Computed values

Crystal	Symmetry	experiment	Theory	Remark	Computed band-gap energy [eV]
GeH2	Cmcm, no. 63	-	HSE06	-	3.3
NaCuO2	Pnma, no. 62	-	r²SCAN	-	1.2
Ga3AlN4	Pmm2	Al0.25Ga0.75N (alloy): optical gap = 4.2 eV (film, nanostructure, 10 K, approximate absorption edge, waveguide layer in GaN quantum dot heterostructure, photoluminescence excitation)	HSE06	-	3.5
Na3PO3S	R3c, no. 161	-	HSE06	-	5.5
BaTeO3	P2_1/m, no. 11	band gap = 3.7 eV (powder, diffuse reflectance)	G0W0 with spin-orbit coupling	-	4.8
HoZrSb	I4/mmm	-	r²SCAN+rVV10	4f levels left out	0.0
SrSnGeSe4	Ama2, no. 40	-	G0W0 with spin-orbit coupling	-	2.1
Hf2RuPtAs2	P-4m2	-	PBE	-	0.0
Li3InN2	Ia-3, no. 206	-	HSE06	-	2.3
NaBi(IO3)4	P2_12_12, no. 18	-	HSE06	-	3.9
TeF5	P1, no. 1	-	HSE06	-	5.3
Cs2MoCl6	I4/mmm, no. 139	-	r²SCAN+rVV10	-	0.3
Li2CaSiO4	I-42m, no. 121	-	HSE06	-	7.2
GeS2	Ibam, no. 72	GeS2 (amorphous): optical gap = 3.07 eV	HSE06	-	3.0
CsSrBiO3	P-3m1	-	DD-r²SCANH with spin-orbit coupling	-	5.2
SbSBr	Pnma, no. 62	band gap = 2.22 eV (SbSI type)	HSE06+D3	-	2.3